Calculated properties

Crystal	Space group	lab value	Theory	Remark	net spin moment [μB per atom]
VCl₃ (vanadium chloride)	R3̄	-	rSCAN	-	0.50
L12 Pt3Fe	Pm-3m	Fe0.25Pt0.75 (alloy, Fm-3m): saturation moment per atom = 0.94 μB (4.2 K, magnetization)	r²SCAN	not the ground state	1.18